First-principles data

PBEsol gives ZrNbC₂ (P4/nmm) ((2,2) superlattice) a compression modulus of 275 GPa.
PBEsol gives hcp Zn (P63/mmc) a compression modulus of 87 GPa. Experimentally, it has a bulk modulus of 59.8 GPa (300 K).
PBEsol predicts that YSeH (P-6m2) (+1.6% uniaxial strain along [11-20]) has a compression modulus of 87 GPa.
PBEsol predicts that InAlN₂ (R3m) ((0001) biaxial strain, ε = +1%) has a compression modulus of 153 GPa.
PBEsol gives MgTe (F-43m) a compression modulus of 37 GPa.
PET-OMAD-S (machine-learned potential) gives Hg₃STe₂ (I4̄m2) a compression modulus of 45 GPa.
SevenNet-l3i5 (machine-learned potential) predicts that delafossite CuAlO₂ (R3̄m) has a compression modulus of 172 GPa. In the lab, it shows a bulk modulus of 200 GPa (high-pressure X-ray diffraction).
PBEsol predicts that BeZnSeTe (R3m) (ε_[0001] = +3%, uniaxial) has a compression modulus of 58 GPa.
r²SCAN gives TaMo₃N₄ (P6̄m2) a compression modulus of 364 GPa.
LDA predicts that NiCuAl (Imm2) has a compression modulus of 182 GPa.
PET-OMAD-S (machine-learned potential) gives In₂AlAs₃ (Imm2) a compression modulus of 57 GPa.
PET-OMAD-S (machine-learned potential) predicts that TaAs (I4₁md) has a compression modulus of 179 GPa.
PBEsol gives MgAgSb (F-43m) a compression modulus of 67 GPa.
PET-OMAD-S (machine-learned potential) gives ilmenite CdTiO₃ a compression modulus of 163 GPa. In the lab, CdTiO3 (phase not stated) shows a bulk modulus of 214 GPa.
PET-OMat-S (machine-learned potential) predicts that TaRuRhAl (P4mm) has a compression modulus of 210 GPa.
PET-OMAD-S (machine-learned potential) gives InAl₂As₂Sb (I4̄m2) a compression modulus of 57 GPa.
PET-OMAD-S (machine-learned potential) predicts that fcc Pd has a compression modulus of 206 GPa. When it is measured, the bulk modulus is 189 GPa (fcc, 293 K, adiabatic).
PBEsol predicts that InBP₂ (P3m1) has a compression modulus of 88 GPa.
PET-MAD-S 1.6 (machine-learned potential) gives NbMo₂Pt (P4₂/mmc) a compression modulus of 207 GPa.
PBEsol predicts that SnSiO₄ (I4̄) has a compression modulus of 19 GPa.
PET-OMAD-S (machine-learned potential) predicts that KTlO2 (R-3m) has a compression modulus of 78 GPa.
PBEsol predicts that LaYO₃ (P6̄m2) has a compression modulus of 107 GPa.
PBEsol predicts that SrGaGeH (P3m1) has a compression modulus of 52 GPa.
SevenNet-0 (machine-learned potential) predicts that W₂MoC₃ (P6̄m2) has a compression modulus of 382 GPa.
PBEsol predicts that Ta₂HfC₃ (I4/mmm) has a compression modulus of 312 GPa.
PBEsol gives Ge3Si (P-4m2) (-3% biaxial strain in the (001) plane) a compression modulus of 88 GPa.
PET-OMAD-S (machine-learned potential) predicts that WAl₅ (P6₃22) has a compression modulus of 141 GPa.
PBEsol gives BN (F-43m) a compression modulus of 386 GPa. In the lab, it shows a bulk modulus of 400 GPa (zinc blende, 300 K, adiabatic, derived from elastic constants).
LDA predicts that CsCl-type CoAl has a compression modulus of 210 GPa. Experimentally, it has a bulk modulus of 162 GPa (CsCl type).
PBEsol gives zircon-type LuPO₄ (I4₁/amd) a compression modulus of 157 GPa. As measured, it has a bulk modulus of 169.3 GPa (Hill average of elastic constants measured by Brillouin scattering).
PBEsol gives Hg₂SeTe (P4̄m2) a compression modulus of 46 GPa.
PET-OMat-S (machine-learned potential) gives TiNbN₂ (P6̄m2) a compression modulus of 281 GPa.